Simulation summary

- MgCd3S4 (P3m1): mBJ calculated minimum direct band gap 2.874 eV
- Ni2 Pt1 Si4 Ta1 (Pm, monoclinic): revTPSS D(E) averaged from about 0.2 eV below to about 0.2 eV above E$_{F}$ 0.381 states/eV per atom
- θ-Al2O3 (C2/m), +2.25% shear strain between [001] and [010]: revTPSS calculated band gap E$_{g}$ 4.48 eV [lab value: unstrained Al2O3 (θ, C2/m): band gap 7.4 eV]
- 4H-SiC (P63mc), +2.4% uniaxial strain along [1-100]: PBE+D3 calculated band gap E$_{g}$ 2.13 eV [lab value: unstrained SiC (4H, P63mc): band gap 3.3 eV (approximate)]
- BAlPSb (P3m1): LDA volume per atom 18.9 Å³ per atom
- Ba1 Cu1 Ga1 P2 (I-4m2, tetragonal): PBEsol volume per atom 19.9 Å³ per atom
- Br1 Cl2 K3 (I4/mmm, tetragonal): PBEsol isotropic shear modulus μ (Hill approximation) 9.27 GPa, E$_{VRH}$ 23.58 GPa, C11 28.80 GPa, C12 17.00 GPa, C13 5.59 GPa
- Al5P4As (Imm2): PBE ΔE$_{f}$ -0.60 eV atom⁻¹
- As1 S1 Se2 Tl3 (Cm, monoclinic): PET-OMat-S (machine-learned potential) volume per atom 30.9 Å³ per atom
- Ba2ZrTiO6 (Fm-3m), +1% biaxial strain in the (001) plane: r2SCAN calculated band gap E$_{g}$ 2.73 eV [lab value: unstrained Ba2ZrTiO6 (alloy, Pm-3m): band gap 3.3 eV (diffuse reflectance)]
- Mg2 O3 Zn1 (P3m1, trigonal), P3m1 order with 33% unlike pairs: r2SCAN calculated minimum direct band gap 2.541 eV
- PbHgS2 (I4/mcm): PBE calculated band gap E$_{g}$ 0.26 eV
- BiTe (P-3m1), -0.5% biaxial strain in the (0001) plane: GFN1-xTB (tight binding) E(ε) − E(0) 0.233 meV per atom, mean biaxial stress (tension positive) -0.250 GPa
- Ni$_{3}$TeO$_{6}$ (nickel orthotellurate) (R3, rhombohedral): PET-OMat-S (machine-learned potential) volume per atom 10.7 Å³ per atom [lab value: volume 10.37 Å³/atom (292 K, diffraction)]
- Hf1 N2 Ti1 (P-3m1, trigonal): SevenNet-0 (machine-learned potential) bulk modulus K 279 GPa
- Al1 Ga1 In2 O6 (P-6m2, hexagonal), +0.8% uniaxial strain along [0001]: PBE E(ε) − E(0) 0.405 meV per atom, stress along the uniaxial loading direction (positive for tension) 1.599 GPa
- Ge4 Si3 Sn1 (P-43m, cubic): revTPSS calculated minimum direct band gap 0.244 eV
- rhombohedral Ba$_{2}$BiTaO$_{6}$: PBE ΔE$_{f}$ -2.54 eV atom⁻¹
- Cu1 O2 Sn1 (P4mm, tetragonal): rev-vdW-DF2 bulk modulus K 35 GPa
- SnO$_{2}$ (tin dioxide) (P6$_{4}$22, hexagonal): PBEsol calculated minimum direct band gap 2.021 eV [lab value: SnO2 (rutile, P42/mnm): band gap 3.8 eV (powder, UV-vis-NIR diffuse reflectance)]
- Ge1 Se4 Sr3 (Pm-3m, cubic): revPBE electron effective mass 0.17 m_0
- Ge2Si3C3Sn2 (R3m), +1% biaxial strain in the (0001) plane: LDA (remark: doubtful: the k-mesh, or the interpolation on it, may be too coarse) D(E) averaged from about 0.2 eV below to about 0.2 eV above E$_{F}$ 0.077 states/eV per atom
- Cr1 Mo1 S2 Si2 (P2/m, monoclinic): LDA (remark: not the ground state) D(E) averaged from about 0.2 eV below to about 0.2 eV above E$_{F}$ 0.759 states/eV per atom, spin polarization around the Fermi energy 24.63 %, largest atomic spin magnetic moment 0.644 μB
- Br1 Ge1 I1, 2D sheet, +0.5% biaxial strain in its plane: PW91+SOC calculated band gap E$_{g}$ 2.14 eV